{"compound": "CuAl2Sn2P5", "space_group": "P3m1", "method": "r2SCAN+rVV10", "density [g cm⁻³]": 3.99, "E_hull (compound itself excluded from the hull) [meV/atom]": 103, "cohesive energy (E_coh) [eV atom⁻¹]": 3.89, "density of states at the Fermi energy [per eV per atom]": 0.27}
{"compound": "platinum(III) oxide", "space_group": "Cccm", "method": "r²SCAN", "density [g cm⁻³]": 11.29, "E_hull (compound itself excluded from the hull) [meV/atom]": 123, "cohesive energy (E_coh) [eV atom⁻¹]": 4.44, "density of states at the Fermi energy [per eV per atom]": 0.40}
{"compound": "Ag₂CdGeO₄", "space_group": "P4/nbm", "method": "r²SCAN", "E_form [eV atom⁻¹]": -1.0}
{"compound": "CaAgCoF₆", "space_group": "Cc", "method": "r2SCAN+U", "E_form [eV atom⁻¹]": -2.6}
{"compound": "iron oxybromide", "space_group": "Pca2₁", "method": "r2SCAN+U+rVV10", "E_form [eV atom⁻¹]": -1.1}
{"compound": "LaCo2F7", "space_group": "P212121", "method": "r2SCAN+U", "net magnetic moment μ [μB per atom]": 0.0}
{"compound": "antimony(V) oxide", "space_group": "C2/c", "method": "r²SCAN", "mean atomic volume [Å³/atom]": 12, "measured": "volume 11.37 Å³/atom (diffraction)"}
{"compound": "Ti₅Fe₂AlC₅", "space_group": "P4/mmm", "method": "r²SCAN", "net magnetic moment μ [μB per atom]": 0.0}
{"compound": "BaSr₃Si₂(120) slab", "space_group": "Pmn2₁", "method": "r²SCAN", "surface formation energy [J m-2]": 0.7}
{"compound": "BiIr₂O₇", "space_group": "P2₁/c", "method": "r2SCAN+rVV10", "E_form [eV atom⁻¹]": -0.9}
{"compound": "CuNi₄Se₅", "space_group": "C2/m", "method": "r2SCAN+rVV10", "net magnetic moment μ [μB per atom]": 0.0}
{"compound": "HfV₆Rh", "space_group": "P2₁/m", "method": "r²SCAN", "E_form [eV atom⁻¹]": -0.2}
{"compound": "NaAlO2", "space_group": "P41212", "method": "r2SCAN+rVV10", "bulk modulus K [GPa]": 86}
{"compound": "Al₂IrO₆", "space_group": "P321", "method": "r²SCAN", "mean atomic volume [Å³/atom]": 9}
{"compound": "NaBH4", "space_group": "P42/nmc", "method": "r²SCAN", "mean atomic volume [Å³/atom]": 9}
{"compound": "Nb12MoSn3", "space_group": "Pmmm", "system": "(010) surface", "method": "r²SCAN", "surface formation energy [J m-2]": 2.2}
{"compound": "Li₈LuScTi₄Te₁₃", "space_group": "P3m1", "system": "double counting: fixed, bands: r2scan, kelvin: 600", "method": "r2SCAN+DMFT at 600 K with a fixed double counting, paramagnetic", "DMFT gap in the paramagnetic phase [eV]": 0.0, "maximum persistent local magnetic moment along one axis in the paramagnetic state (DMFT) [μ_B]": 0.73, "largest DMFT instantaneous local moment m_inst along the spin quantisation axis [μ_B]": 1.65}
{"compound": "ZnInHfN₃", "space_group": "R3m", "method": "r²SCAN", "net magnetic moment μ [μB per atom]": 0.0}
{"compound": "FePdSi", "space_group": "Pnma", "system": "double counting: fixed, bands: pbesol, kelvin: 600", "method": "PBEsol+DMFT at 600 K with a fixed double counting", "DMFT magnetic-ion character of the band-edge states (lesser of the two edge values, 0 if there is no gap or a broad band defines it) [%]": 0.00}
{"compound": "PbAu₂O₄", "space_group": "I4₁/a", "method": "the learned potential PET-MAD, at its own relaxed structure and not DFT's", "volume after relaxation with a machine learning potential [Å³/atom]": 14.49, "ML-potential energy of formation for structures optimised with the same potential [eV atom⁻¹]": -0.575, "formation energy with respect to competing phases, with relaxations and energies from the same ML interatomic potential [meV/atom]": -82}
{"compound": "LaYGa2O6", "space_group": "Pmn21", "method": "r2SCAN+rVV10", "computed band gap Eg [eV]": 4.6}
{"compound": "HfPtCu", "space_group": "Cmcm", "method": "a learned potential, on a structure that the potential relaxed and DFT didn't", "volume of the MLFF-optimized structure without DFT optimization [Å³/atom]": 16.30, "E_f (MLIP energy and geometry, not DFT-relaxed) [eV atom⁻¹]": -0.786, "MLIP energy above competing phases (MLIP-relaxed structure, no DFT relaxation) [meV/atom]": -15}
{"compound": "Ba₂NiGe₂P₅", "space_group": "P1̄", "method": "r²SCAN", "mean atomic volume [Å³/atom]": 23}
{"compound": "pyrochlore Ca₂Ru₂O₇(311) slab", "method": "r²SCAN", "remark": "may be polar", "surface formation energy [J m-2]": 1.5}